DFT results

crystal, space group, system, theory, result, expt.
orthorhombic GeSe, -, -, rev-vdW-DF2, cell length a 11.07 angstrom; b-axis lattice constant 3.898 angstrom; unit-cell edge length c 4.370 angstrom; theoretical density 5.340 g cm⁻³; mean nearest-neighbor separation 2.584 angstrom, "a = 10.833, b = 3.836, c = 4.395 Å (orthorhombic alpha-GeSe, single crystal, 250.7 K, Pnma setting, single-crystal XRD, on the paper's own axes), density 5.52 g/cm³ (orthorhombic)"
CoCu, #187, -, DFT (PBE), cell length a 2.494 angstrom; unit-cell edge length c 4.264 angstrom; theoretical density 8.857 g cm⁻³; mean nearest-neighbor separation 2.494 angstrom; minimum first-shell coordination distance d_min of Cu 2.494 angstrom; maximum distance from Cu to its first-shell neighbors 2.572 angstrom, -
rutile TiO2, -, +1.2% uniaxial strain along [001], DFT (PBE), cell length a 4.627 angstrom; unit-cell edge length c 3.003 angstrom; theoretical density 4.124 g cm⁻³; mean nearest-neighbor separation 1.970 angstrom; minimum first-shell coordination distance d_min of O 1.970 angstrom; maximum distance from O to its first-shell neighbors 1.997 angstrom, "unstrained TiO2 (P42/mnm): a = 4.59, c = 2.96 Å (powder, X-ray diffraction); unstrained TiO2 (rutile, P42/mnm): density 4.24 g/cm³ (specific gravity of mineral)"
Nb4VC5, #166, at 4 GPa, DFT (PBEsol), cell length a 3.097 angstrom; unit-cell edge length c 37.69 angstrom; theoretical density 7.677 g cm⁻³; mean nearest-neighbor separation 2.174 angstrom; minimum first-shell coordination distance d_min of C 2.113 angstrom; maximum distance from C to its first-shell neighbors 2.214 angstrom, -
Ni2Cu5, #12, -, DFT (PBEsol), cell length a 8.273 angstrom; b-axis lattice constant 2.496 angstrom; unit-cell edge length c 7.481 angstrom; theoretical density 9.399 g cm⁻³; mean nearest-neighbor separation 2.478 angstrom; conventional unit cell angle β 95.68 °, -
WSeTe, #187, +1% biaxial strain in the (0001) plane, rev-vdW-DF2, cell length a 3.449 angstrom; unit-cell edge length c 13.55 angstrom; theoretical density 9.286 g cm⁻³; mean nearest-neighbor separation 2.650 angstrom; minimum first-shell coordination distance d_min of Se 2.577 angstrom; maximum distance from Se to its first-shell neighbors 2.577 angstrom, -
MgCu2O4, #88, -, DFT (PBE), cell length a 5.443 angstrom; unit-cell edge length c 9.426 angstrom; theoretical density 5.122 g cm⁻³; mean nearest-neighbor separation 1.896 angstrom; minimum first-shell coordination distance d_min of Mg 2.203 angstrom; maximum distance from Mg to its first-shell neighbors 2.368 angstrom, -
wurtzite InN, #186, +3% biaxial strain in the (0001) plane, DFT (PBEsol), cell length a 3.638 angstrom; unit-cell edge length c 5.564 angstrom; theoretical density 6.710 g cm⁻³; mean nearest-neighbor separation 2.175 angstrom; minimum first-shell coordination distance d_min of In 2.175 angstrom; maximum distance from In to its first-shell neighbors 2.186 angstrom, "unstrained InN (P63mc): a = 3.54, c = 5.7 Å, density 6.88 g/cm³"
InGa3Se4, Cm, -0.8% biaxial strain in the (100) plane, r2SCAN+D3(BJ), cell length a 16.55 angstrom; b-axis lattice constant 3.784 angstrom; unit-cell edge length c 6.570 angstrom; theoretical density 5.213 g cm⁻³; mean nearest-neighbor separation 2.467 angstrom; minimum first-shell coordination distance d_min of Ga 2.435 angstrom, -
Ga3Al2As3Sb2, #119, -, DFT (PBE), cell length a 4.204 angstrom; unit-cell edge length c 29.62 angstrom; theoretical density 4.640 g cm⁻³; mean nearest-neighbor separation 2.547 angstrom; minimum first-shell coordination distance d_min of As 2.520 angstrom; maximum distance from As to its first-shell neighbors 2.524 angstrom, -
Cd3SeTe2, #44, -, r2SCAN meta-GGA, cell length a 4.544 angstrom; b-axis lattice constant 13.63 angstrom; unit-cell edge length c 6.400 angstrom; theoretical density 5.627 g cm⁻³; mean nearest-neighbor separation 2.722 angstrom, -
rock-salt MgS, -, -, DFT (PBEsol), cell length a 5.180 angstrom; theoretical density 2.694 g cm⁻³; mean nearest-neighbor separation 2.590 angstrom; shortest Mg nearest-neighbor distance 2.590 angstrom, "a = 5.2 Å (cubic, 298 K), density 2.68 g/cm³ (pycnometry)"